Formula; Space group; Case; Theory; Remark; Result; measured
Pd3Cu; P63/mmc; (0001) surface, 4.4 Å film; BEEF-vdW; doubtful; density of states within about 0.2 eV of the Fermi energy 1.438 states/eV per atom; -
orthorhombic Ba₂Ta₂O₇; Cmcm, #63; neutral Ba vacancy defect (VBa) (12-fold site), calculated in a cell of 44 atoms; PBEsol; doubtful; "cell spin magnetic moment 0.225 Bohr magnetons; maximum atom-resolved spin moment 0.021 Bohr magnetons"; -
cubic Fe₃Ge; Pm3̄m, #221; Ag incorporated on the Ge sublattice (AgGe), doped with 12.5% silver; LDA; -; "density of states within about 0.4 eV of the Fermi energy 0.750 states/eV per atom; spin polarisation near the Fermi level -49.44 %; cell spin magnetic moment 53.95 Bohr magnetons; maximum atom-resolved spin moment 2.327 Bohr magnetons"; -
tetragonal Ti₆CN₂; P4₂/mnm, #136; -; r2SCAN+D3(BJ)-ATM; -; cell volume per atom 12 A^3/atom; -
cubic PuRu₂; Fd3̄m, #227; Pt incorporated on the Ru sublattice (PtRu), substitution level 1/16; PBEsol; doubtful; "unit cell dimension a 7.410 Å; average bond length at the dopant site (6 nearest neighbors) 2.652 Å; ΔV_atom/V_atom 0.604 %"; -
ST12 Ge; -; -; PET-OMAD-S (machine-learned potential); -; bulk modulus 55 GPa; bulk modulus = 76 GPa (Ge-III, st12, pressure derivative fixed at 5, compression)
scheelite-type YVO₄; -; -; r2SCAN; -; cell volume per atom 12 A^3/atom; YVO4 (I41/amd): volume = 13.28 Å³/atom (diffraction)
orthorhombic Cs₂KRbAs₆; Fmm2, #42; -; HSE06; -; K–neighbour distance averaged over the 10 closest atoms 3.606 Å; -
trigonal Ti₅Cu₃Al₂; P3m1, #156; neutral Al-on-Ti antisite defect (AlTi) (site 4 of 5), calculated in a cell of 40 atoms; r2SCAN; -; density of states within about 0.4 eV of the Fermi energy 0.758 states/eV per atom; -
cubic V₆WGe; Pm3̄, #200; neutral W vacancy defect (Va_W), calculated in a cell of 32 atoms; r2SCAN+SOC; -; density of states within about 0.4 eV of the Fermi energy 0.974 states/eV per atom; -
trigonal Cs₃As₂Cl₉; P3̄m1, #164; Ba incorporated on the Cs sublattice (BaCs) (site 2 of 2), substitution level 1/6; PBEsol+D3(BJ); doubtful: it includes the strain energy of another functional's geometry; substitution energy -0.3 eV; -
monoclinic K₂NaAu₃C₆; C2/m, #12; -; PET-OMat-S (machine-learned potential); -; ΔE_f 0.1 eV atom⁻¹; -